DFT results

Within DFT (LDA), rhombohedral HfSiC2 (R3m, rhombohedral) (remark: doubtful: it includes the strain energy of another functional's geometry) is found to have an energy of formation of 0.01 eV per atom.
Experiment gives unstrained SnSb (alloy, R-3m) a band gap of 0 eV (metallic, no gap). rock-salt SnSb (Fm-3m) (+2% biaxial strain in the (001) plane) was studied in DFT-PBEsol, where its theoretical band gap equals 0.00 eV.
Within SevenNet-0 (machine-learned potential), hexagonal Ta3V7Ge6 (P-62m, hexagonal) is found to have a lowest optical phonon at the zone centre (negative if imaginary) of 63.31 cm⁻¹.
Within DFT (LDA), tetragonal ordered Ga0.5Al0.5P0.25As0.75 (P-4m2, tetragonal) ((001) in-plane biaxial strain of -1%) is found to have a hole mass (harmonic mean over directions) of 0.179 m_e.